First-principles data

At the HSE06 level, Al$_{4}$NP$_{2}$As (#115) shows a calculated smallest direct gap of 1.663 eV, a shear modulus (Hill average) of 55.66 GPa, a Young's modulus (Hill average) of 141.4 GPa, an elastic constant C11 of 192.1 GPa, an elastic constant C12 of 53.96 GPa and an elastic constant C13 of 76.93 GPa.
According to PET-OMAD-S (machine-learned potential), silver fluoride (AgF) (#194) (remark: without LO-TO splitting) has a top optical phonon of 332 cm-1.
According to MS0, YMnFeSi$_{2}$ (#119) has a net moment of 0.55 μB/atom.
According to r²SCAN+D3(BJ), Hf$_{2}$SnSSe$_{5}$ (#8) has a shortest distance from Hf to its first shell of neighbours of 2.518 Å and a longest distance from Hf to its first shell of neighbours of 2.711 Å.
At the PBEsol level, Hf$_{3}$Ru$_{2}$Co (#123) shows a volume of 16.0 Å³/atom.
According to HSE06, Rb$_{2}$PdOSe (#44) has a volume of 24.2 Å³/atom.
According to PET-OMat-S (machine-learned potential), ZrCu$_{4}$Ga (#216) has a volume of 14.1 Å³/atom.
According to LDA, Ba$_{2}$TiPtO$_{6}$ (#225) has a volume of 12.3 Å³/atom.
At the r2SCAN level, LaBiV$_{2}$O$_{8}$ (#119) shows a volume of 14.8 Å³/atom.
According to r²SCAN-L, ordered Al$_{2}$Sn$_{0.5}$Si$_{0.5}$Te (#82) has an energy of formation of -0.19 eV/atom.
At the HSE06 level, SrSn2Te3 (P-3m1) shows a volume of 34.2 Å³/atom.
According to HSE06+D3(BJ), Al$_{4}$SeS$_{3}$H$_{4}$ (#1) has a shear modulus (Hill average) of 12.72 GPa, a Young's modulus (Hill average) of 31.21 GPa, a highest zone-centre vibration of the computed cell of 4313 cm⁻¹ and a Poisson's ratio (Hill average) of 0.227.
In the lab, unstrained AuSn (P63/mmc) shows a volume of 22.35 Å³/atom (diffraction). At the PBEsol level, delta-AuSn (#194) (+2% uniaxial strain along [1-100]) shows a volume of 22.6 Å³/atom.
At the HSE06+D3 level, LiO2Cl (Cmcm) (at 1 GPa) (remark: without LO-TO splitting) shows a top optical phonon of 895 cm-1.
At the mBEEF level, Rh$_{2}$ZnIn (#123) shows a volume of 14.8 Å³/atom.
At the r2SCAN level, RhIr$_{4}$Al$_{5}$ (#123) shows a volume of 13.4 Å³/atom.